Simulation summary

Crystal; Symmetry; Case; Theory; Remark; Result; expt.
CaSiN2; I-42d; -; WC; -; mean atomic volume 11.9 Å^3/atom; CaSiN2 (Pbca): volume 12.11 Å³/atom (150 K, diffraction)
Au6In2Sb; C2/m; -; DFT-r2SCAN; doubtful: it relaxed to a cell whose proportions differ from the given one's by over 8%; lowest zone-center optical phonon frequency (negative if imaginary) -44.82 1/cm; -
MoSiO2; P3m1; at 2 GPa; r2SCAN+rVV10; -; "cell parameter a 2.729 Å; c 6.976 Å; volumetric mass density 5.759 g/cm³; average nearest-neighbor distance 1.886 Å; shortest bond length from Si to its first coordination sphere 1.719 Å; longest center-to-vertex distance in the Si coordination polyhedron 1.719 Å"; -
Rb2MgHgF6; Fm-3m; -; DFT (LDA); -; "Voigt-Reuss-Hill Poisson ratio ν_VRH 0.345; longitudinal sound velocity v_l (polycrystalline) 4.472 km s⁻¹; S-wave velocity of the polycrystalline material 2.175 km s⁻¹; Debye temperature derived from elastic moduli 295.7 K"; -
monoclinic C8H4As2; #14; -; HSE06+D3; -; "calculated E_g (direct) 2.351 eV; hole conductivity effective mass (directional harmonic mean) 1.643 m_e"; -
monoclinic InSSe; #12; -; rVV10; -; bulk modulus 45 GPa; -
tetragonal Pt3Sc4Zn; #123; biaxially strained by -1.6% in the (001) plane; SG4; doubtful; E_strain 5.959 meV/atom; -
cubic RhSi2; #225; -; PET-MAD-S 1.6 (machine-learned potential); -; bulk modulus 157 GPa; -
Pd6InSn2; C2/m; -; DFT-PBEsol; -; "volumetric mass density 11.08 g/cm³; average nearest-neighbor distance 2.687 Å; cell parameter a 8.651 Å; b 4.703 Å; c 7.360 Å; conventional-cell β 97.48 degrees"; -
rhombohedral Cl6CsV; #166; -; rev-vdW-DF2; -; calculated energy gap 0.83 eV; -
tetragonal Al5MgSc4; #123; biaxially strained by -1.5% in the (001) plane; DFT-r2SCAN; -; "density of states within about 0.2 eV of the Fermi energy 0.576 states/eV per atom; E_strain 1.636 meV/atom; mean in-plane stress (negative in compression) -0.788 GPa"; -
BiSb2Te4; R-3m; -; DFT-HSE06; doubtful; density of states within about 0.2 eV of the Fermi energy 0.431 states/eV per atom; -